Simulation summary

crystal, symmetry, system, method, result, experiment
Ag3PS4, I-42m, "-3% biaxial strain in the (001) plane, other dimensions held", hybrid DFT (HSE06), computed bandgap energy 2.35 eV, "unstrained Ag3PS4 (Pmn21): band gap 2.43 eV (powder, diffuse reflectance)"
F8 Lu1 Sr1 Y1, #12, -, DFT-PBEsol, formation enthalpy -4.06 eV atom⁻¹, -
chalcopyrite CuGaS₂, -, uniaxial strain ∥ [100]: +1.5%, hybrid DFT (HSE06), volume 19.0 Å^3/atom, unstrained CuGaS2 (I-42d): volume 18.75 Å³/atom (diffraction)
Hg1 S4 Sn1 Tl2, #5, -, MACE-MPA-0 (machine-learned potential), volume 28.9 Å^3/atom, -